Ge5Si [Imm2] by r2SCAN0 → calculated smallest direct gap 2.130 eV
trigonal Al6PAs5 [P3m1] by SCAN → calculated smallest direct gap 2.552 eV
TlKPb2I6 [P4/mmm] by HSE06 → calculated smallest direct gap 1.951 eV
monoclinic gallium aluminum oxide Ga3AlO6 [Cm], (010) plane strained biaxially by -1.5% by HSE06@PBE → calculated smallest direct gap 4.654 eV; vs observed: Al0.5Ga1.5O3 (alloy, monoclinic beta, C2/m): band gap 5.15 eV (film, XPS energy loss onset)
hexagonal tungsten molybdenum selenide W3MoSe8 [P-6m2] by HSE06 → calculated smallest direct gap 1.734 eV
orthorhombic MgHgH3F [Amm2], at a pressure of 2 GPa by GGA-PBEsol (remark: doubtful: the gap is so narrow that the bands may be crossed or inverted) → calculated smallest direct gap 0.577 eV
rhombohedral indium gallium aluminum nitride In2GaAlN4 [R3m] by GGA-PBEsol → calculated smallest direct gap 0.300 eV
hexagonal C3Sn3N8 [P-6], at a pressure of 10 GPa by HSE06@PBE → calculated smallest direct gap 1.574 eV